Computed values

FeNbF$_6$ [Fm$\bar{3}$m, cubic], ε$_{biax}$ = +1% in the (001) plane
functional: LDA
net moment: 0.38 μB per atom

2H-CuAlO$_2$ [P6$_3$/mmc, hexagonal], ε$_{biax}$ = -2.4% in the (11$\bar{2}$0) plane
functional: r2SCAN+D3(BJ)-ATM
static permittivity: 8.9
experiment: unstrained CuAlO2 (R-3m): static permittivity 5.5 (single crystal, along c, polarized infrared reflectance)

WPt$_2$ [Immm, orthorhombic]
functional: PBEsol+SOC
density of states within about 0.2 eV of the Fermi level: 0.559 states/eV per atom

BaO [P6$_3$/m, hexagonal]
functional: PBEsol+D3(BJ)
volume: 29.9 Å³ per atom

ZrTiNbN$_3$ [P3m1, trigonal]
functional: HSE12s
volume: 10.5 Å³ per atom

N [P63/mmc]
functional: r2SCAN+D3(BJ)
remark: doubtful: two programs disagree under rev-vdW-DF2
volume: 20.1 Å³ per atom

CsPdBr3 [C2/m], +4.5% biaxial strain in the (100) plane
functional: PBEsol
remark: doubtful
mean electronic relative permittivity: 3.767
long-wavelength refractive index (mean over directions): 1.941

ZrTi$_2$SiO$_8$ [Cmmm, orthorhombic]
functional: HSE06
density: 4.650 g/cm³
mean distance to the nearest neighbour: 1.877 Å
lattice constant a: 6.338 Å
lattice constant b: 6.484 Å
lattice constant c: 5.962 Å
mean distance from the Si site to its 6 nearest neighbours: 1.813 Å

ZrTi$_2$O [Cmmm, orthorhombic]
functional: HSE06
energy of formation: -1.51 eV per atom

SrGeSe$_2$ [Cm, monoclinic]
functional: r2SCAN
hole mass (harmonic mean over directions): 0.326 m_e

Cs1 Ir1 S2 [P$\bar{3}$m1, #164]
functional: r2SCAN
volume: 22.8 Å³ per atom

KZrPO5 [C2/c]
functional: PBEsol
mean electron mass: 1.34 electron masses

BeZnTe$_2$ [R3m, rhombohedral]
functional: DD-PBE0
calculated smallest direct gap: 2.776 eV

Ni2SnPbO6 [R3]
functional: r2SCAN
volume: 11.5 Å³ per atom

zinc-blende AlN, biaxially strained by +2% in the (001) plane, cell otherwise fixed
functional: optB88-vdW
energy relative to the unstrained cell: 10.85 meV/atom
mean in-plane stress, positive in tension: 7.751 GPa

α-Al$_4$SiC$_4$
functional: PBEsol
volume: 11.2 Å³ per atom
experiment: volume 11.20 Å³/atom (298 K, diffraction)